| Crystal | Space group | System | Theory | Remark | Volume [Å³/atom] | experiment |
|---|---|---|---|---|---|---|
| trigonal NbSnS₂Se₂ | #164 | - | rev-vdW-DF2 | - | 22.2 | - |
| hexagonal BaAuP | #187 | uniaxially strained by +1.5% along [0001] | DFT (r2SCAN) | - | 26.0 | - |
| monoclinic KBe₂F₅ | #5 | uniaxially strained by -0.5% along [001] | PET-OMAD-S+D3(BJ) (machine-learned potential) | - | 12.7 | - |
| triclinic C₉Fe₃O₉Te₂ | #2 | at a pressure of 1.5 GPa | r2SCAN+rVV10 | - | 14.8 | C9Fe3O9Te2 (P-1) at ambient pressure: volume = 17.23 Å³/atom (diffraction) |
| triclinic C₁₄H₄Cl₆N₄ | #2 | - | optPBE-vdW | - | 14.1 | - |
| cubic PtO₂ | #205 | +2.4% (111) biaxial strain | DFT-PBEsol | - | 10.2 | - |
| orthorhombic WTeO₆ | #65 | +0.8% (100) biaxial strain | DFT-PBEsol | - | 14.8 | - |
| monoclinic Ta₂TiVC₃ | #8 | - | DFT (r2SCAN) | - | 11.7 | - |
| hexagonal VSe | #194 | -2.4% (10-10) biaxial strain | DFT-PBEsol | not the ground state | 16.3 | unstrained VSe (P63/mmc): volume = 16.59 Å³/atom (diffraction) |
| tetragonal Au₈Ag | #139 | - | DFT-PBEsol | - | 17.0 | - |
| orthorhombic In₄SnSb₂Se | #42 | - | DFT-PBEsol | - | 33.7 | - |
| ThSi2-type BaGe₂ | - | - | DFT (LDA) | - | 26.5 | volume = 27.76 Å³/atom (diffraction) |
| triclinic Zr₃S₂Te₂Se₂ | #1 | P1 ordering, 40% unlike pairs | rev-vdW-DF2 | - | 26.4 | - |
| tetragonal AuAg₄Zn₄ | #139 | - | DFT (r2SCAN) | - | 15.8 | - |
| tetragonal BaLa₂Nb₂O₉ | #139 | uniaxially strained by +0.5% along [100] | hybrid DFT (HSE06) | - | 14.2 | - |
| orthorhombic Na₂H₁₁PO₈ | #31 | uniaxially strained by +3% along [100] | r2SCAN+D3(BJ) | - | 9.4 | unstrained Na2H11PO8 (Pmn21): volume = 9.40 Å³/atom (diffraction) |
| tetragonal MgAu₂SiTe₄ | #121 | - | DFT (r2SCAN) | - | 30.5 | - |
| monoclinic C₄H₅ClN₂O₄ | #14 | at a pressure of 3 GPa | rVV10 | - | 9.0 | C4H5ClN2O4 (P21/c) at ambient pressure: volume = 10.63 Å³/atom (294 K, diffraction) |
| tetragonal Sr₂CaRuO₆ | #87 | -2.4% (001) biaxial strain | DFT-PBEsol | - | 13.0 | - |
| rhombohedral SrZnSSe | #160 | - | SCAN+rVV10 | - | 22.6 | - |
| tetragonal Hg₂CdSTe₂ | #119 | - | vdW-DF2 | - | 34.6 | - |
| ReB3 | R-3m | -1.5% biaxial strain in the (0001) plane | SCAN+rVV10 | - | 8.8 | - |
| trigonal BaBe₂ZnB₂O₆F₂ | #147 | - | SevenNet-l3i5 (machine-learned potential) | - | 10.5 | - |
| orthorhombic ScY₂GaN₄ | #65 | - | DFT-PBEsol | - | 12.7 | - |